trigonal CdZnSSe (P3m1, no. 156) by DFT (PBEsol) => volume per atom 23 Å^3/atom
HfSnSe4, In_Sn center in a sheet, 25% In by rSCAN => density of states within about 0.4 eV of the Fermi energy 0.298 states/eV per atom
InAlN2 (P3m1), (11-20) surface, 6.6 Å film by HSE06@PBE => ionization energy 6.2 eV
tetragonal HfSiS (P4/nmm, no. 129), under -1% of biaxial strain in the (001) plane by DFT (PBEsol) => a-axis length 3.468 Å, c 8.002 Å; vs lab value: unstrained HfSiS (tetragonal PbFCl type, P4/nmm): a = 3.52, c = 8 Å